DFT results

hexagonal Ti5Sn3 (P63/mcm), Si replacing Ti (8-fold site), 1 in 20
functional: DFT (r2SCAN)
density of states within about 0.4 eV of the Fermi level: 0.825 states/eV per atom

monoclinic La2CrO6 (C2/c), F replacing O (site 3 of 3), 1 in 24
functional: hybrid DFT (HSE06)
computed widest gap near the Fermi level: 2.054 eV
computed gap between filled and empty levels: 2.054 eV
net spin moment of the cell: 1 μB
largest spin moment on one atom: 0.835 μB
observed: undoped La2CrO6 (C2/c): band gap 2.39 eV (powder, diffuse reflectance absorption edge)

trigonal Ga2TeS (P-3m1), two-dimensional crystal, 1 layer
functional: TM
remark: doubtful
electron affinity: 3.71 eV

orthorhombic GaAl3Sb4 (Amm2), As replacing Sb (next to 4 Al), 1 in 16
functional: WC
remark: doubtful: it includes the strain energy of another functional's geometry
substitution energy: -0.52 eV

tetragonal BaLa5S8 (I-4), neutral Ba-on-La antisite defect (site 1 of 2), 28-atom cell, from the pure elements
functional: DFT (r2SCAN)
formation energy: -0.11 eV

orthorhombic SrPtH4 (Immm), neutral vacant H site, 36-atom cell
functional: AM05
remark: doubtful
net spin moment of the cell: 1 μB

orthorhombic ScZr2P (Cmcm)
functional: PET-MAD-S 1.6 (machine-learned potential)
remark: without LO-TO splitting
highest zone-center phonon frequency: 314 cm⁻¹

FeCoPdNi (P4mm), (110) surface, 5.4 Å film
functional: DFT (r2SCAN)
net magnetic moment: 1.54 μB per atom

tetragonal Nb2MoRu4Ag (P4/mmm), neutral vacant Ag site, 32-atom cell
functional: DFT (r2SCAN)
density of states within about 0.4 eV of the Fermi level: 0.697 states/eV per atom

tetragonal TiVZn4 (110) surface (P4/mmm), 9.6 Å film
functional: WC
remark: doubtful
density of states within about 0.2 eV of the Fermi level: 0.577 states/eV per atom
spin polarisation near the Fermi level: -4.59 %
largest spin moment on one atom: 1.753 μB

tetragonal IrPdGe (P4/nmm), Co replacing Ir, 1 in 8
functional: PET-OMat-S (machine-learned potential)
substitution energy: -0.07 eV

tetragonal ZrNi2Cu (100) surface (I4/mmm), 3.8 Å film
functional: DFT (r2SCAN)
density of states within about 0.2 eV of the Fermi level: 1.041 states/eV per atom

Ni2SiO4 (Fd-3m), Ca substituting for Ni, 1 in 16
functional: hybrid DFT (HSE06)
computed widest gap near the Fermi level: 4.563 eV
computed gap between filled and empty levels: 4.563 eV
net spin moment of the cell: 30 μB
largest spin moment on one atom: 1.745 μB

cubic TaMoNiAl (F-43m)
functional: hybrid DFT (HSE06)
remark: doubtful: the average over energy may be far from the value at the Fermi level itself, and can even change the other way
density of states within about 0.4 eV of the Fermi level: 0.204 states/eV per atom

rhombohedral TbTlSe2 (11-20) surface (R-3m), 6.2 Å film
functional: DFT (PBEsol)
electron affinity: 4.04 eV

monoclinic CsAgPSe3 (P21/c), neutral vacant Se site (site 3 of 3), 24-atom cell, from the pure elements
functional: DFT (PBEsol)
formation energy: 0.78 eV

trigonal Co2Pt3Ni (P-3), neutral vacant Ni site, 36-atom cell
functional: DFT (PBEsol)
mean outward shift of the defect site's first shell of neighbours: -0.001 Å
largest shift of a host atom: 0.054 Å

orthorhombic W2S3Se (Imm2), neutral vacant Se site, 24-atom cell
functional: DD-PBE0
computed widest gap near the Fermi level: 0.901 eV
computed gap between filled and empty levels: 0.901 eV

orthorhombic CoNiSi4 (Pmmn), Cu replacing Co, 1 in 4
functional: SevenNet-l3i5 (machine-learned potential)
substitution energy: 2.49 eV

cubic Nb3Ni (Pm-3n), neutral vacant Nb site, 32-atom cell
functional: DFT (r2SCAN)
density of states within about 0.4 eV of the Fermi level: 0.996 states/eV per atom

rhombohedral In4Al4PAs7 (R3m), neutral vacant Al site (site 3 of 4), 48-atom cell
functional: r²SCAN+D3(BJ)
remark: doubtful: the moment doesn't fit the electron count, so bands are partly filled on this k-mesh
computed gap between filled and empty levels: 0.000 eV

triclinic Sn4SiCGe4 (P1)
functional: DFT (PBEsol)
computed band gap: 0.00 eV

rhombohedral Co4Pd2Ni (11-20) surface (R3m), 6.4 Å film
functional: DFT (PBEsol)
density of states within about 0.2 eV of the Fermi level: 1.134 states/eV per atom
spin polarisation near the Fermi level: -69.45 %
largest spin moment on one atom: 2.020 μB

La4Cu3Bi8 (P-4m2), neutral Cu vacancy (site 2 of 3), 30-atom cell
functional: DFT (r2SCAN)
density of states within about 0.4 eV of the Fermi level: 0.402 states/eV per atom

La12PdAuIn4 (P-62m)
functional: DFT (r2SCAN)
density: 6.991 g/cm³
mean distance to the nearest neighbour: 3.234 Å
lattice constant a: 9.093 Å
lattice constant c: 8.059 Å
mean distance from Pd to its 6 nearest neighbours: 2.971 Å
mean distance from Au to its 6 nearest neighbours: 3.144 Å

monoclinic Mg2Pd5Au5 (C2/m)
functional: r²SCAN+rVV10
density of states within about 0.4 eV of the Fermi level: 0.347 states/eV per atom

tetragonal CoInSn (P4/mbm)
functional: hybrid DFT (HSE06)
density of states within about 0.4 eV of the Fermi level: 0.409 states/eV per atom

trigonal NaSr2Ta3O9 (P-3m1)
functional: DFT-LDA
density of states within about 0.4 eV of the Fermi level: 0.189 states/eV per atom

orthorhombic Sc3RhGaAl2Sn2 (010) surface (Amm2), 17.9 Å film
functional: SG4
remark: doubtful: it includes the strain energy of another functional's geometry
surface energy: 1.22 J/m²

WCr, thin film exposing the (001) face, about 12 Å thick, with Mo for the outermost W
functional: DFT-LDA
work function: 4.34 eV

rhombohedral RbK2Ag3Sb2 (R-3m)
functional: DFT (r2SCAN)
lattice constant a: 6.206 Å
lattice constant c: 22.90 Å

orthorhombic YIrSi (Pnma), neutral vacant Si site, 24-atom cell, from the pure elements
functional: PET-OMAD-S (machine-learned potential)
formation energy: 3.06 eV